First-principles data

| formula | symmetry | theory | remark | E$_{f}$ [eV/atom] | lab value |
|---|---|---|---|---|---|
| SnSiC2 | P3m1 | DFT-LDA | - | 0.4 | - |
| Co$_{4}$GeSi$_{3}$ | R3 | vdW-DF-cx | doubtful: it includes the strain energy of another functional's geometry | -0.5 | - |
| MnBN$_{2}$ | P$\bar{6}$m2 | PET-OMat-S (machine-learned potential) | doubtful: it includes the strain energy of another functional's geometry | 0.0 | - |
| AlGaIn2Sb4 | #82 | DFT (PBEsol) | - | -0.1 | - |
| Ti3IrSi4 | Pm | LAK | doubtful: it includes the strain energy of another functional's geometry | -0.6 | - |
| InV$_{3}$Dy$_{3}$ | P2$_{1}$/m | DFT (PBE) | - | 0.2 | - |
| BiTaO$_{4}$ | Cmcm | DFT-LDA | - | -2.6 | - |
| TiHfPb$_{2}$O$_{6}$ | P4mm | TPSS | doubtful: it includes the strain energy of another functional's geometry | -2.5 | - |
| TiZrSi2O8 | I-4m2 | MACE-MPA-0 (machine-learned potential) | - | -3.1 | - |
| SnSiGe$_{2}$ | P$\bar{4}$m2 | PET-OMat-S (machine-learned potential) | - | 0.1 | - |
| Ge2BiSb3Te8 | Cm | r2SCAN meta-GGA | - | 0.0 | - |
| Na$_{6}$CS | P$\bar{6}$m2 | SevenNet-l3i5 (machine-learned potential) | - | 0.1 | - |
| Nb$_{3}$Zr$_{2}$C$_{2}$N$_{3}$ | R3m | DFT-LDA | doubtful: it includes the strain energy of another functional's geometry | -1.5 | - |
| TaWMo2N4 | Pmm2 | DFT (PBEsol) | doubtful: it includes the strain energy of another functional's geometry | -0.7 | - |
| Hf$_{2}$SrBaO$_{6}$ | P4/mmm | DFT-LDA | - | -3.8 | - |
| Nb$_{2}$Na$_{2}$O$_{3}$Se$_{3}$ | R3 | SevenNet-l3i5 (machine-learned potential) | - | -1.4 | - |
| Zr3CN2 | C2/m | r2SCAN meta-GGA | - | -1.7 | - |
| MoReS4 | P-3m1 | rVV10 | doubtful: it includes the strain energy of another functional's geometry | -0.6 | - |
| NbY$_{2}$LaO$_{7}$ | Cmcm | MACE-MPA-0 (machine-learned potential) | - | -3.5 | - |
| WSiC2 | P63mc | DFT (PBEsol) | - | 0.3 | - |
| HfZrN2O | Cm | r2SCAN meta-GGA | - | -2.5 | - |
| FeCl$_{2}$ | R$\bar{3}$m | r2SCAN+rVV10 | doubtful: it includes the strain energy of another functional's geometry | -1.1 | formation enthalpy = -341.8 kJ/mol, or -1.181 eV/atom (298 K, review of thermochemical data) |
| GaInS$_{2}$ | R3m | SevenNet-0+D3(BJ) (machine-learned potential) | - | -0.6 | - |
| ZrVC2 | R-3m | SCAN | doubtful: it includes the strain energy of another functional's geometry | -0.7 | - |